InGaP2 (space group P-4m2), 3 + 3 superlattice / GGA-PBEsol / computed band gap 0.96 eV; vs lab value: InGaP2 (alloy, F-43m): band gap = 1.9 eV (295 K)
Al3P2As (space group C222) / TASK / reciprocal of the direction-averaged inverse hole effective mass 0.362 mₑ
Cs2SrSn2Se3S (space group Cm) / GGA-PBEsol / volume 33.2 Å³/atom
In5GaSe3S3 (space group P3m1), +2.25% biaxial strain in the (0001) plane, other dimensions held / HSE06+D3(BJ) / computed band gap 1.01 eV
Au4Zn2Al (space group I4/mmm) / optB86b-vdW / volume 17.2 Å³/atom
Ni3Zn3Al (space group R-3m) / vdW-DF-C09 / E_form -0.32 eV atom⁻¹
TaSi2 (space group Fddd), +2.25% shear strain between [100] and [001] / SevenNet-0 (machine-learned potential) (remark: without LO-TO splitting) / highest phonon wavenumber at q = 0 (without LO–TO splitting) 330 cm⁻¹
MgZn4S4Se (space group R3m), +1% biaxial strain in the (0001) plane / LC-ωPBE / computed lowest direct bandgap 7.589 eV
Ti2MoNi (space group P4/mmm) / PET-OMAD-S (machine-learned potential) / elastic stiffness constant C44 37.48 GPa / Poisson's ratio (Hill) 0.360 / polycrystalline longitudinal sound velocity 5.581 km s⁻¹ / transverse wave speed cT in a polycrystalline solid 2.608 km s⁻¹ / Debye temperature from elastic wave velocities 360.8 K
Ca2OS (space group R-3m) / optB88-vdW / elastic stiffness constant C13 44.50 GPa / elastic stiffness constant C33 147.6 GPa / elastic stiffness constant C44 60.14 GPa / Poisson's ratio (Hill) 0.234 / polycrystalline longitudinal sound velocity 7.084 km s⁻¹ / transverse wave speed cT in a polycrystalline solid 4.176 km s⁻¹
V2ZnN (space group P63/mmc) / GGA-PBEsol / lowest zone-centre optic mode frequency (negative when imaginary) 88.22 cm⁻¹ / basal-plane ρe-ph at 300 K 28.13 μΩ cm / phonon-limited resistivity along the c axis at 300 K 29.80 μΩ cm / λep 0.380 / mean free path of electrons at 300 K 4.679 nm
GaAl3P2As2 (space group Pmm2) / GW (G0W0@r2SCAN) / computed band gap 2.19 eV
VMo3 (space group Fm-3m) / r2SCAN meta-GGA / mean free path of electrons at 300 K 16.03 nm
Bi4S3O4 (space group Amm2) / HSE06 hybrid DFT (remark: doubtful) / reciprocal of the direction-averaged inverse hole effective mass 0.626 mₑ
In3Ga2AsSb4 (space group R3m) / DFT-LDA / E_form -0.11 eV atom⁻¹
Cd2ScGe (space group P4/mmm) / DFT-LDA / compression modulus 86 GPa
VWPt6 (space group P-6m2) / HSE06 hybrid DFT / volume 14.8 Å³/atom
RhNi2Ag3 (space group P4/mmm) / MACE-MPA-0 (machine-learned potential) (remark: without LO-TO splitting) / highest phonon wavenumber at q = 0 (without LO–TO splitting) 197 cm⁻¹
SrAgGa3 (space group I4mm) / r2SCAN meta-GGA / D(E) averaged from about 0.2 eV below to about 0.2 eV above EF 0.324 states/eV per atom / directionally averaged bare plasma frequency 6.078 eV / basal-plane Drude plasma energy ħω_p 6.356 eV / ħω_p,c 5.481 eV / direction-averaged resistivity scaling figure of merit (ρ0λ) 12.89 10⁻¹⁶ Ω m² / in-plane ρλ product 11.67 10⁻¹⁶ Ω m²
NaHS (space group P21/m) / HSE06 hybrid DFT / computed lowest direct bandgap 4.412 eV
In3Ga2Al2As7 (space group R3m) / r2SCAN meta-GGA (remark: without LO-TO splitting) / highest phonon wavenumber at q = 0 (without LO–TO splitting) 376 cm⁻¹
ZnHgSn2O6 (space group R3), on the lattice of ZnHgPb2O6 / HSE12+SOC / computed band gap 1.97 eV
Fe2Co4NiPtB4 (space group Amm2) / HISS / computed band gap 0.00 eV
NbCo2Cu (space group Fm-3m), -0.75% biaxial strain in the (001) plane / DFT-LDA / volume 11.7 Å³/atom